First-principles data

We ran rSCAN on AsS (Cmc21) (at 4.5 GPa) and found that its calculated energy gap is 0.00 eV. When AsS (P21/c) at ambient pressure is measured, the band gap is 2.4 eV (single crystal, photoconductivity threshold).

When hexagonal MoNbSeTe3 (P-6m2, No. 187) (-0.75% uniaxial strain along [1-100]) is calculated with LAK, the DOS within ~0.4 eV of EF is 0.533 states/eV per atom.

We ran MACE-MPA-0 (machine-learned potential) on cubic TlSrO3 (Pm-3m, No. 221) and found that its E_form is -1.36 eV atom⁻¹.

When rutile VO2 (P42/mnm) (spins parallel) is calculated with GGA-PBEsol, the largest on-site spin moment is 1.011 Bohr magnetons, the DOS within ~0.4 eV of EF is 0.546 states/eV per atom and the near-EF spin polarization is 69.58 %.

When trigonal In3Cu4Ni4Pd (P3m1, No. 156) (at 6 GPa) is calculated with BLYP, the DOS within ~0.4 eV of EF is 0.491 states/eV per atom.

We ran SCAN+rVV10 on orthorhombic BiSn3InCu3 (Pmm2, No. 25) (at 4.5 GPa) and found that its DOS within ~0.2 eV of EF is 0.321 states/eV per atom.

We ran DFT-LDA on tetragonal Sn5RhU (P4/mmm, No. 123) and found that its average volume per atom is 22.1 Å³/atom.

When rhombohedral WCrN2 (R3m, No. 160) (spins up-up-down) is calculated with DFT-LDA (remark: doubtful: it includes the strain energy of another functional's geometry), the ΔE relative to the FM-initialised state is -35.53 meV per Cr atom.